{"formula": "Hf2GaO", "sg": "#160", "xc": "DFT-r2SCAN", "volume [A^3/atom]": 15}
{"formula": "BaCu2GeS4", "sg": "#152", "case": "pressure: 1 GPa", "xc": "PET-OMat-S (machine-learned potential)", "volume [A^3/atom]": 22, "experimental value": "BaCu2GeS4 (P31) at ambient pressure: volume = 21.65 Å³/atom (diffraction)"}